Task: estimate the DFT (PBEsol) result for Ti$_{3}$HfN$_{2}$ in P4mm, #99.
Answer: DOS within ~0.2 eV of E$_{F}$ 0.498 states/eV per atom, G$_{Hill}$ 117.4 GPa, Young's modulus (Voigt–Reuss–Hill average) 294.1 GPa, elastic stiffness constant C$_{11}$ 358.8 GPa, elastic stiffness constant C$_{12}$ 140.8 GPa and elastic stiffness constant C$_{13}$ 124.7 GPa

Q: What does DFT (PBEsol) give for MgNiCe in P$\bar{6}$2m, #189?
A: The formation enthalpy is -0.16 eV/atom.

Task: estimate the DFT (PBEsol) result for ZrGe$_{2}$O$_{6}$ in P$\bar{3}$1m, #162 (remark: doubtful).
Answer: electron band mass 0.82 m₀

Q: What does DFT (LDA) give for CdH12TeO9 in R3?
A: The calculated E$_{g}$ is 4.17 eV.

Q: What does DFT (PBE) give for SnCo$_{2}$Dy$_{6}$ in Immm, #71?
A: The formation enthalpy is -0.34 eV/atom.

Q: What does r2SCAN+rVV10 give for NiCaO$_{3}$ in Pm$\bar{3}$m, #221 (remark: doubtful)?
A: The DOS within ~0.2 eV of E$_{F}$ is 0.593 states/eV per atom and the maximum local spin moment is 0.571 Bohr magnetons.

Task: estimate the MACE-MPA-0 (machine-learned potential) result for Zn$_{4}$CdMgO$_{6}$ in P3, #143 (-3% equibiaxial strain in (0001)).
Answer: energy difference ΔE with respect to the unstrained lattice 13.76 meV/atom and avg. in-plane stress (+ = tension) -5.881 GPa

Q: What does DFT (PBEsol) give for Ti$_{2}$HfSiO$_{8}$ in Immm, #71?
A: The formation enthalpy is -3.03 eV/atom.

Task: estimate the PET-MAD-S 1.6 (machine-learned potential) result for Sn$_{2}$MoZrS$_{8}$ in C2/m, #12.
Answer: K$_{0}$ 39 GPa

Q: What does DFT (PBEsol) give for SnGe3Pb6 in R3m?
A: The formation enthalpy is 0.31 eV/atom.

Task: estimate the hybrid DFT (HSE06) result for Li2MnSnSe4 in I-4 (-1.5% isotropic strain within the (110) plane).
Answer: calculated E$_{g}$ 2.56 eV
When unstrained Li2MnSnSe4 (orthorhombic) is measured, the band gap is 2.03 eV.

Task: estimate the vdW-DF-cx result for Sn$_{4}$Ir$_{2}$Mn in R$\bar{3}$m, #166 (lattice fixed to that of MnIr$_{2}$Al$_{4}$).
Answer: DOS within ~0.2 eV of E$_{F}$ 0.261 states/eV per atom

Task: estimate the MACE-MPA-0 (machine-learned potential) result for PbGaMg$_{4}$ in Fd$\bar{3}$m, #227.
Answer: formation enthalpy -0.08 eV/atom

Task: estimate the DFT (PBEsol) result for AuCu$_{5}$Co$_{4}$Hf$_{6}$ in Amm2, #38 (-2.4% strain applied along the [001] axis).
Answer: calculated E$_{g}$ 0.00 eV

Q: What does hybrid DFT (HSE06) give for LaIrGaSi in Cmcm?
A: The formation enthalpy is -0.99 eV/atom.

Task: estimate the OFR2 result for Ag$_{7}$Ge in Fm$\bar{3}$m, #225.
Answer: formation enthalpy 0.06 eV/atom

Task: estimate the SevenNet-l3i5 (machine-learned potential) result for vanadium hemicarbide (V$_{2}$C) in P$\bar{3}$m1, #164 (remark: without LO-TO splitting).
Answer: highest phonon wavenumber at q = 0 (without LO–TO splitting) 614 cm^-1

Task: estimate the DFT (PBEsol) result for Ta7Co6 in R-3m.
Answer: DOS within ~0.4 eV of E$_{F}$ 1.033 states/eV per atom

Q: What does DFT (PBEsol) give for ZrPd2Cu in I4/mmm?
A: The average volume per atom is 15.2 Å3/atom.

Task: estimate the DFT (PBEsol) result for Ti3VSiC2 in Cmcm.
Answer: formation enthalpy -0.82 eV/atom

Q: What does SOGGA give for Ru$_{6}$BSi$_{2}$ in P$\bar{6}$2m, #189?
A: The average volume per atom is 12.1 Å3/atom.

Q: What does r2SCAN+D3(BJ) give for C$_{6}$H$_{2}$Br$_{2}$N$_{2}$O in P2$_{1}$2$_{1}$2$_{1}$, #19?
A: The a-axis lattice constant is 4.091 Å, the b lattice parameter is 6.573 Å, the length of lattice vector c is 27.14 Å, the ρ$_{calc}$ is 2.530 g cm⁻³, the average nearest-neighbour interatomic distance is 1.342 Å and the shortest N–neighbor distance in the first coordination shell is 1.317 Å.
As measured, it has a = 4.098, b = 6.553, c = 26.857 Å (200 K, diffraction, on the paper's own axes).

Q: What does DFT (PBEsol) give for PtCoFe in P6$_{3}$/mmc, #194 (P = 4.5 GPa)?
A: The DOS within ~0.2 eV of E$_{F}$ is 0.528 states/eV per atom, the spin polarisation in the vicinity of the Fermi level is -48.86 %, the maximum local spin moment is 2.753 Bohr magnetons and the orbital part of the moment on the most strongly magnetic element is 0.056 Bohr magnetons.

Task: estimate the hybrid DFT (HSE06) result for V$_{7}$Ge in Pm$\bar{3}$, #200.
Answer: formation enthalpy -0.25 eV/atom

Q: What does hybrid DFT (HSE06) give for FeWV$_{6}$ in Amm2, #38 (+0.5% equibiaxial strain in (001))?
A: The DOS within ~0.2 eV of E$_{F}$ is 0.717 states/eV per atom, the energy difference ΔE with respect to the unstrained lattice is 0.663 meV/atom and the avg. in-plane stress (+ = tension) is 1.474 GPa.

Q: What does HSE06+D3(BJ) give for Hf4Se7Te in P3m1 (-4.5% biaxial strain in the (0001) plane, other dimensions held)?
A: The DOS within ~0.4 eV of E$_{F}$ is 0.123 states/eV per atom.

Task: estimate the DFT (PBEsol) result for AuFe in R$\bar{3}$m, #166 (treated as non-magnetic).
Answer: DOS within ~0.4 eV of E$_{F}$ 2.076 states/eV per atom

Task: estimate the rev-vdW-DF2 result for P$_{2}$S$_{2}$Se in R$\bar{3}$m, #166 (remark: without LO-TO splitting).
Answer: highest phonon wavenumber at q = 0 (without LO–TO splitting) 407 cm^-1

Task: estimate the HSE12 result for trichromium dicarbide (Cr$_{3}$C$_{2}$) in Cmcm, #63.
Answer: DOS within ~0.2 eV of E$_{F}$ 0.362 states/eV per atom

Q: What does vdW-DF2 give for PuS in Pm-3m?
A: The DOS within ~0.2 eV of E$_{F}$ is 1.086 states/eV per atom, the average Fermi velocity is 1.614 10⁵ m/s, the spin polarisation in the vicinity of the Fermi level is 92.78 %, the G$_{Hill}$ is 29.06 GPa, the Young's modulus (Voigt–Reuss–Hill average) is 76.40 GPa and the elastic stiffness constant C$_{11}$ is 124.7 GPa.

Q: What does MACE-MPA-0 (machine-learned potential) give for Hf$_{4}$Ta$_{3}$ in I4/mmm, #139?
A: The minimum optical phonon frequency ω$_{min}$ at the Γ point (imaginary modes negative) is 50.44 cm^-1.

Task: estimate the DFT (r2SCAN) result for ZrHf$_{2}$SiSe$_{8}$ in P$\bar{4}$2m, #111 (remark: doubtful).
Answer: directionally averaged hole effective mass (harmonic mean) 0.764 m₀